WTiRu6 intermetallic in No. 187 was studied in hybrid DFT (HSE06), where its calculated energy band gap equals 0.00 eV.
Within DFT (r2SCAN), NbAgCo3Ni intermetallic in No. 160 ((0001) biaxial strain, ε = -0.75%) is found to have a calculated energy band gap of 0.00 eV.
InSbS3 in No. 36 (under uniaxial strain of +2.4% in the [010] direction, other dimensions fixed) was studied in PBE0, where its calculated energy band gap equals 1.78 eV.
In experiments on LaNi2Ge2 (I4/mmm), the band gap is 0 eV (a metal, no gap). Within DFT (PBEsol), LaNi2Ge2 (lanthanum nickel germanide) in No. 139 is found to have a calculated energy band gap of 0.00 eV.
ZrNbWPd in Immm (-1% uniaxial strain along [010]) was studied in DFT (r2SCAN), where its calculated energy band gap equals 0.00 eV.
Within DFT (r2SCAN), Sr3InPO3 in No. 194 is found to have a calculated energy band gap of 0.41 eV.
CrSnS2 (chromium tin sulfide) in No. 166 was studied in PBEsol+DMFT (remark: not the ground state), where its calculated energy band gap equals 0.00 eV.
Within r²SCAN0, SrHfV2O8 (strontium hafnium vanadium oxide) in No. 12 is found to have a calculated energy band gap of 5.63 eV.
Within DFT (PBEsol), ordered Nb0.5Ta0.5SiC2 in No. 156 ([11-20] axis strained uniaxially by -1.6%) is found to have a calculated energy band gap of 0.00 eV.
2H-CuAlO2 in P63/mmc (-1.5% uniaxial strain along [1-100]) was studied in GLLB-SC, where its calculated energy band gap equals 3.35 eV.
CdPt2Si2 in C2/m was studied in hybrid DFT (HSE06), where its calculated energy band gap equals 0.00 eV.
Within hybrid DFT (HSE06), FeNi3Al4 intermetallic in No. 123 ((100)-plane biaxial strain: +2.4%, cell clamped out of plane) is found to have a calculated energy band gap of 0.00 eV.
Experiment gives Mg0.5Zn0.5O (alloy) a band gap of 4.5 eV (film). ordered Mg0.5Zn0.5O in No. 160 (at 4 GPa) was studied in CAM-B3LYP, where its calculated energy band gap equals 6.68 eV.
Within rMS-RPBEl, magnesium cyanamide in No. 62 (at 1.5 GPa) is found to have a calculated energy band gap of 4.76 eV.
Fe2CoGe (iron cobalt germanide) in No. 123 was studied in hybrid DFT (HSE06), where its calculated energy band gap equals 0.00 eV.
ordered Hf0.25Zr0.25Ti0.5S2 in No. 156 ([11-20] axis strained uniaxially by -1%) was studied in DFT (LDA), where its calculated energy band gap equals 0.00 eV.